Computed values

ThOHCl [R-3m], sheet, 3 layers | HSE06+D3(BJ) | theoretical band gap: 5.3 eV
Ca2Pd3AgSb4 (calcium palladium silver antimonide) [P-4m2, tetragonal], neutral Ca on the Pd site (5-fold site), 30-atom supercell, referenced to the pure elements | r²SCAN+SOC (remark: doubtful: it includes the strain energy of another functional's geometry) | formation energy E_f: 1.2 eV
SrAuZnSi2 [I-4m2], (100) surface, 8.5 Å film | HSE06 | E_vac − EF: 3.6 eV
β-yttrium pyrosilicate [C2/m, monoclinic] | r²SCAN | shear modulus (VRH average): 62.61 GPa | Young's modulus (Voigt–Reuss–Hill average): 164.7 GPa | Poisson's ratio (Voigt–Reuss–Hill average): 0.316 | polycrystalline longitudinal sound velocity: 7.617 km/s | shear sound speed (polycrystalline): 3.954 km/s | Debye temperature derived from elastic moduli: 559.7 K [expt.: shear modulus = 65 GPa, Young's modulus = 188 GPa (beta (type C), ceramic, 300 K, nanoindentation), Poisson's ratio = 0.32]
Sr5Ag3 intermetallic [Fmmm, orthorhombic], neutral interstitial Sr, supercell of 32 atoms | PBEsol | electronic density of states near the Fermi level (within about 0.4 eV): 0.737 states/eV per atom
(100) ordered Hg0.75Zn0.25Te surface [I-42m, tetragonal], film 12.8 angstroms in thickness | HSE06 | theoretical band gap: 1.6 eV
BaMgAg2V2O8 [P-3, trigonal], Zr-on-vanadium substitution, 16.7% Zr doping | r²SCAN+D3(BJ) | total spin magnetic moment of the cell: 1 Bohr magnetons | largest single-site spin moment (m_max): 0.231 Bohr magnetons
MgB2GeO6 [R-3, rhombohedral], neutral vacant B site, supercell of 40 atoms | LDA | total spin magnetic moment of the cell: 3 Bohr magnetons | largest single-site spin moment (m_max): 0.674 Bohr magnetons
(0001) tricopper silicide surface [P6_3/mmc, hexagonal], film 10.2 angstroms in thickness | BEEF-vdW (remark: doubtful: it includes the strain energy of another functional's geometry) | surface energy σ: 1.0 J/m2
chalcopyrite CuBS2, Zr-on-Cu substitution, substituted fraction x = 1/10 | HSE06 (remark: doubtful: the moment doesn't fit the electron count, so bands are partly filled on this k-mesh) | theoretical maximum gap around the Fermi energy: 1.387 eV | theoretical highest occupied to lowest unoccupied eigenvalue gap: 0.000 eV | total spin magnetic moment of the cell: 2.25 Bohr magnetons | largest single-site spin moment (m_max): 1.130 Bohr magnetons [expt.: undoped CuBS2 (I-42d): band gap = 3.61 eV (powder, UV-Vis diffuse reflectance)]
FeCu4Se2S2 [Fmm2, orthorhombic] | rMS-RPBEl | electronic density of states near the Fermi level (within about 0.4 eV): 0.356 states/eV per atom | spin polarization around the Fermi energy: 55.22 % | largest single-site spin moment (m_max): 3.198 Bohr magnetons
Mn10Ge3Si3 [P-62m], neutral N interstitial, 32-atom cell | HSE06 | electronic density of states near the Fermi level (within about 0.4 eV): 0.309 states/eV per atom | spin polarization around the Fermi energy: -33.76 % | total spin magnetic moment of the cell: 62.9 Bohr magnetons | largest single-site spin moment (m_max): 3.689 Bohr magnetons
SrVO3 (strontium vanadium oxide) [P2_1/m, monoclinic], (010) slab, film 5.9 angstroms in thickness | r²SCAN | largest single-site spin moment (m_max): 0.826 Bohr magnetons
In2Ga2N3As [P3m1, trigonal], Ge-on-As substitution, substituted fraction x = 1/4 | r²SCAN | a-axis length: 3.540 Å | c-axis length: 11.82 Å | doped-site bond distance d_avg, averaged over the 4 nearest neighbours: 2.424 Å | ΔV/V (per-atom volumes): -0.249 %
Cu3AgGe4P4S4 [R3m] | HSE06 (remark: doubtful: it includes the strain energy of another functional's geometry) | ΔEf: -0.2 eV atom⁻¹
TiMo2W3PtAl [P1] | HSE06 | volume: 15 Å^3/atom